cuprous aluminum tetrabromide in #62 / r2SCAN+rVV10 / formation energy per atom: -0.95 eV atom⁻¹
Al1 O14 P4 V1 in #4 / PBE0 / formation energy per atom: -2.40 eV atom⁻¹
Ag2 Hf1 O3 in #193 / DFT-r2SCAN / formation energy per atom: -1.93 eV atom⁻¹
Cl10 Pt1 Sc6 in #2, spin-restricted / r2SCAN+rVV10 / formation energy per atom: -2.17 eV atom⁻¹
Nb2MoO3 in P4/mmm / DFT-PBEsol / formation energy per atom: -1.88 eV atom⁻¹
AcVO4 in P21/c / DFT-r2SCAN / formation energy per atom: -3.33 eV atom⁻¹
Ge1 Pb1 Sn6 Te8 in #225 / r2SCAN+rVV10 / formation energy per atom: -0.27 eV atom⁻¹
In1 K1 Te2 in #140 / r2SCANh / formation energy per atom: -0.93 eV atom⁻¹
Ca2 O4 Ti1 in #227 / DFT-r2SCAN / formation energy per atom: -3.30 eV atom⁻¹
Sr-hardystonite (distrontium zinc disilicate) / DFT-r2SCAN / formation energy per atom: -3.02 eV atom⁻¹
Cs1 Lu1 Sc1 Te2 Th1 in #99 / DFT-r2SCAN / formation energy per atom: -0.95 eV atom⁻¹
Ag1 P1 S3 in #12 / r2SCAN+rVV10 / formation energy per atom: -0.24 eV atom⁻¹
C2 Nb2 Sn1 Ta1 in #194 / DFT-r2SCAN / formation energy per atom: -0.55 eV atom⁻¹
Ba3 Pt2 Si3 Zn1 in #189 / DFT-r2SCAN / formation energy per atom: -0.73 eV atom⁻¹
Al1 Ca1 O6 Sr1 Ta1 in #146 / DFT-r2SCAN / formation energy per atom: -3.35 eV atom⁻¹
ordered Hg0.5Zn0.5Te in #115 / r2SCAN+rVV10 / formation energy per atom: -0.34 eV atom⁻¹
CaBe2Ge2-type LaNi2As2 / DFT-r2SCAN / formation energy per atom: -0.93 eV atom⁻¹
Al1 Lu2 Ru1 in #123 / DFT-r2SCAN / formation energy per atom: -0.54 eV atom⁻¹
As2 O7 W1 in #198 / r2SCAN+U / formation energy per atom: -1.59 eV atom⁻¹
MnB2 in P6/mmm / DFT-PBEsol / formation energy per atom: -0.32 eV atom⁻¹ [lab value: formation enthalpy = -63.3 kJ/mol (298 K, solution calorimetry)]
Ag1 Al2 Au1 O4 in #187 / DFT-r2SCAN / formation energy per atom: -2.13 eV atom⁻¹
VSb2I2 in R-3m / r2SCAN+rVV10 / formation energy per atom: -0.47 eV atom⁻¹
Ge1 In2 N4 Zn1 in #82 / r2SCAN+rVV10 / formation energy per atom: -0.24 eV atom⁻¹
Ca3 La2 Ni7 in #164 / r2SCAN+rVV10 / formation energy per atom: -0.16 eV atom⁻¹
GeTe2 in P21/c / r2SCAN+rVV10 / formation energy per atom: -0.02 eV atom⁻¹
As3 Sn1 in #166 / r2SCAN+rVV10 / formation energy per atom: -0.01 eV atom⁻¹
C2 Li1 S2 Ta1 Ti1 Zr1 in #160 / DFT-r2SCAN / formation energy per atom: -1.29 eV atom⁻¹
B23 H1 Nb11 V1 in #1 / DFT-r2SCAN / formation energy per atom: -0.72 eV atom⁻¹
gallium(III) molybdate in #60 / DFT-HSE06 / formation energy per atom: -1.94 eV atom⁻¹
Ac3 Al2 Fe1 O9 in #12 / r2SCAN+U / formation energy per atom: -3.40 eV atom⁻¹
InClF2 in C2221 / DFT-r2SCAN / formation energy per atom: -2.31 eV atom⁻¹
CeCo3B2 in P6/mmm / DFT-r2SCAN / formation energy per atom: -0.39 eV atom⁻¹